First-principles data

1. CoIr4 (I4/m, No. 87): r²SCAN bulk elastic modulus 332 GPa
2. CrNb2O6 (P42/mnm): r²SCAN bulk elastic modulus 240 GPa
3. β-B2O3 (Cmc21): r²SCAN bulk elastic modulus 174 GPa; vs experiment: bulk modulus 169 GPa (powder, synchrotron X-ray diffraction in a diamond anvil cell)
4. Zn3TiVN5 (P2_1, No. 4): r²SCAN bulk elastic modulus 170 GPa
5. Zn4Sb3Te (I-42m, No. 121): r2SCAN+rVV10 bulk elastic modulus 51 GPa
6. ScBC (P6_3/mmc, No. 194): r²SCAN bulk elastic modulus 231 GPa
7. Sc2O2S (P-3m1): r²SCAN bulk elastic modulus 149 GPa
8. Li4Nd3Ge4 (Immm, No. 71): r²SCAN bulk elastic modulus 61 GPa
9. Ta2Nb2Re3 (I4/mmm, No. 139): GGA-PBEsol bulk elastic modulus 279 GPa
10. AgSn2As3 (Cc, No. 9): r2SCAN+rVV10 bulk elastic modulus 59 GPa
11. CrVWO6 (P4_2nm, No. 102): r2SCAN+U bulk elastic modulus 228 GPa
12. ordered CdSe0.5S0.5 (R3m, No. 160): r²SCAN bulk elastic modulus 56 GPa
13. Rh7As5Se11 (R3, No. 146): r²SCAN bulk elastic modulus 116 GPa
14. MgZn2S3 (Imm2): r2SCAN+rVV10 bulk elastic modulus 74 GPa
15. Sr4TlPb3 (Im-3m, No. 229): r²SCAN bulk elastic modulus 31 GPa
16. Nd2BiTe4 (Imma, No. 74): r2SCAN+rVV10 bulk elastic modulus 38 GPa
17. Sc4ZrP5 (P6_3/mmc, No. 194): GGA-PBEsol bulk elastic modulus 112 GPa
18. rocksalt scandium(III) nitride (Fm-3m, No. 225): r²SCAN bulk elastic modulus 213 GPa; vs experiment: bulk modulus 221 GPa (powder, synchrotron XRD in a diamond anvil cell to 53.9 GPa)
19. Bi3Ni2Sb3O14 (C2, No. 5): r2SCAN+U bulk elastic modulus 128 GPa
20. Ta2ReMn (Fm-3m, No. 225): r2SCAN+rVV10 bulk elastic modulus 277 GPa
21. Ag5Zn4Al (R-3m): r²SCAN bulk elastic modulus 109 GPa
22. La2YMg2 (I4/mmm, No. 139): r²SCAN bulk elastic modulus 33 GPa
23. ordered Hg0.125Zn0.875Se0.5S0.5 (P-42m, No. 111): r²SCAN bulk elastic modulus 69 GPa
24. CdSnI6 (R3, No. 146): r2SCAN+rVV10 bulk elastic modulus 14 GPa
25. Sc2TiN3 (I4/mmm, No. 139): r²SCAN bulk elastic modulus 235 GPa
26. HfPd2Ag3 (P4/mmm, No. 123): r²SCAN bulk elastic modulus 138 GPa
27. TiTaRe2 (P4/mmm, No. 123): r²SCAN bulk elastic modulus 271 GPa
28. NiPtO2 (Pmna, No. 53): r2SCAN+U bulk elastic modulus 176 GPa
29. KLiTlFeF6 (F-43m, No. 216): r²SCAN bulk elastic modulus 54 GPa
30. Ba2Cu2O5 (Pna2_1, No. 33): r2SCAN+U bulk elastic modulus 43 GPa
31. LiTb2Ir2 (Immm, No. 71): r2SCAN+rVV10 bulk elastic modulus 98 GPa
32. ErHg2In (Fm-3m, No. 225): r²SCAN bulk elastic modulus 71 GPa